Calculated properties

crystal; symmetry; case; lab value; functional; remark; work function φ [eV]
Ca2N; R-3m; (11-20) surface, 3.6 Å film; Ca2N (R-3m): work function = 3.5 eV (photoemission); LDA; doubtful; 2.19
(100)-oriented Pd₂GeSi surface; Pmma; 9.8 Å slab; -; PBE; -; 4.64
PtSb₂ (platinum diantimonide); P3̄m1; (101̄0) facet, 6.9 Å slab; -; r²SCAN; -; 4.63
NbC; -; (110) film, about 13 Å thick, with W for the outermost Nb; -; PBEsol; -; 4.83
(112̄0)-oriented YGa₂ surface; P6/mmm; 12.7 Å slab; -; optB88-vdW; -; 4.21
(110)-oriented B2 TiCo surface; -; 6.3 Å slab; -; r²SCAN; doubtful; 4.21
(110)-oriented LuAu₂In surface; Fm3̄m; 9.8 Å slab; -; PBEsol; -; 3.95
(110)-oriented Co₂FeSi surface; Fm3̄m; 5.9 Å slab; -; PBEsol; -; 4.94
HfSe₂ (hafnium(IV) selenide); -; P_Se center in a sheet, P doping level: 5.56%; -; PBEsol; -; 5.46
B2AlAsSb2; P3m1; (11-20) surface, 5.7 Å film; -; HSE06+D3(BJ); doubtful: the run may have ended in a false, metastable or unconverged electronic or spin state; 5.38
TiNbRu4Al2; R-3m; (10-10) surface, 5.0 Å film; -; WC; -; 4.01
PdNb₂O₃S₃; Cm; two-dimensional crystal, 1 monolayer; -; LDA; doubtful; 5.67
Hf₂SSeTe₂; Pm; two-dimensional crystal, 1 monolayer; -; rev-vdW-DF2; -; 4.81
Bi (elemental bismuth); -; thin film exposing the (112̄0) face, t ≈ 12 Å, outermost Bi atoms replaced with In; -; HSE06; doubtful: this k-mesh is coarse for a metal; 3.85
CoPd; P-6m2; (11-20) surface, 9.3 Å film; -; PBEsol; -; 4.59
(100)-oriented Mo₂Re surface; Fmmm; 4.7 Å slab; -; LDA; -; 4.44
(101̄0)-oriented TiTaC₂ surface; R3̄m; 3.6 Å slab; -; PBEsol; -; 3.73
(110)-oriented TaNb surface; Pm3̄m; 13.9 Å slab; -; RPBE; -; 4.67
(001)-oriented Co₂NiSi₆ surface; Immm; 22.5 Å slab; -; LDA; -; 5.16
B2 RuAl; Pm-3m; (110) surface, 6.4 Å film; -; PBE; -; 4.71
VSnS2Se2; C2/m; sheet, 2 layers; -; LDA; doubtful; 5.81
(111)-oriented YPb₃ surface; Pm3̄m; 17.0 Å slab; -; r²SCAN; -; 3.77
In2Te3; R-3m; sheet, 1 layer; -; PBE+D3(BJ); -; 5.32
SrSnP; -; thin film exposing the (001) face, film thickness ~9 Å, plane indexed on the ordered lattice, Pb replacing the outermost Sn atoms; -; HSEsol; doubtful: this k-mesh is coarse for a metal; 4.30